Mo3Sb [Pm-3n], +3% biaxial strain in the (001) plane, other dimensions held by AM05 → density of states within about 0.2 eV of the Fermi level 0.761 states/eV per atom
mawsonite (Cu₆Fe₂SnS₈), (001) plane strained biaxially by +1.5% by PET-OMat-S (machine-learned potential) (remark: not the ground state) → volume 18.1 Å³/atom; vs measured: unstrained Cu6Fe2SnS8 (P-4m2): volume 18.22 Å³/atom (diffraction)